Al2As2CsGaTe2 (P4_2/mmc, #131) by HSE06+D3 -> magnetic moment per atom 0.00 μ_B/atom
Na8CaZnW2N8 (C2), (010) surface by DFT (r2SCAN) (remark: may be polar) -> surface energy γ 0.61 J m⁻²
Mg3O4Ru (I-43m, #217) by DFT (r2SCAN) -> calculated density 5.18 g/cm³, decomposition energy (negative if stable) 201 meV atom⁻¹, E_coh 5.10 eV per atom
Mn2PtTe40Zn37 (Pm, #6) by r2SCAN+rVV10 -> calculated density 5.76 g/cm³, decomposition energy (negative if stable) 29 meV atom⁻¹, E_coh 2.70 eV per atom, DOS(EF) 0.00 per eV per atom
Co2ScSi2Zr (P2_1/m, #11) by DFT (r2SCAN) -> calculated density 5.83 g/cm³, decomposition energy (negative if stable) -8 meV atom⁻¹, E_coh 5.56 eV per atom, DOS(EF) 0.23 per eV per atom
NaO6TaW (Cc, #9) by hybrid DFT (HSE06) -> calculated smallest direct band-gap energy Eg,dir 3.76 eV, calculated band gap in the presence of spin-orbit coupling 3.58 eV, calculated density 6.38 g/cm³, decomposition energy (negative if stable) 22 meV atom⁻¹
FeMnOs2 (Cmcm, #63) by DFT (r2SCAN) -> K0 231 GPa
Al16Pd7Sc6 (Fm-3m, #225) by DFT (r2SCAN) -> modulus of rigidity 69 GPa, E 175 GPa
Nb7NiS16 (010) (P2/m, #10) by r2SCAN+rVV10 -> work function Φ 6.00 eV
B6FeTi (Pmn2_1, #31), dilute-limit Cu incorporation by DFT (r2SCAN) -> Cu solution enthalpy 1.37 eV, ΔH_sol(Cu) at saturation 1.37 eV, change in supercell volume due to one Cu atom 0.2 Å3, solution enthalpy difference (at saturation minus from the element) 0.00 eV
Ba10O26P6 (P-1, #2) by PBE0 -> calculated smallest direct band-gap energy Eg,dir 5.25 eV, calculated density 4.75 g/cm³, decomposition energy (negative if stable) -6 meV atom⁻¹
c-titanium(IV) sulfide by r2SCAN+rVV10 -> V/N 19.3 Å³ per atom [expt.: TiS2 (C2/m): volume = 39.12 Å³/atom (diffraction)]
As2O7Sn (P2_1, #4) by evGW0 from r2SCAN -> minimum direct band gap (evGW0) 6.20 eV
Pt4Si (Cmmm), (110) surface by DFT (LDA) -> work function Φ 5.41 eV
Bi4C4Ga2Hf8Hg (Pmm2, #25) by r2SCAN+rVV10 -> V/N 20.8 Å³ per atom
molybdic oxide (MoO3) (P6_3cm, #185) by r2SCAN+U -> V/N 15.3 Å³ per atom [expt.: MoO3 (Pnma): volume = 12.68 Å³/atom (diffraction)]